Calculated properties

According to GGA-PBEsol, PtFe4Ni3 (C2) (+1.5% uniaxial strain along [100]) has a magnetic moment per atom of 1.59 μ_B/atom.
According to GGA-PBEsol, BiMnF6 (R-3) (on the lattice of BiRuF6) has a magnetic moment per atom of 0.50 μ_B/atom.
At the DFT-LDA level, TiMoReS6 (P3m1) shows a magnetic moment per atom of 0.00 μ_B/atom.
At the GGA-PBEsol level, ordered EuMg0.5Zn0.5Al3 (C222) (+1.5% biaxial strain in the (100) plane) shows a magnetic moment per atom of 1.40 μ_B/atom.
At the DFT-LDA level, Ca2MgCo2 (Immm) (on the lattice of Ca2MgRh2) shows a magnetic moment per atom of 0.24 μ_B/atom.
At the PBEsol+SOC level, SrMnSeO6 (P312) (on the lattice of SrMnSO6) shows a magnetic moment per atom of 0.33 μ_B/atom.
At the HSE06 hybrid DFT level, SrRuFeO6 (P-31m) (remark: not the ground state) shows a magnetic moment per atom of 0.34 μ_B/atom.
At the PBEsol+SOC level, TiCo2Sn (P4/mmm) shows a magnetic moment per atom of 0.39 μ_B/atom. Experimentally, TiCo2Sn (Fm-3m) has a saturation moment per atom of 0.49 μB.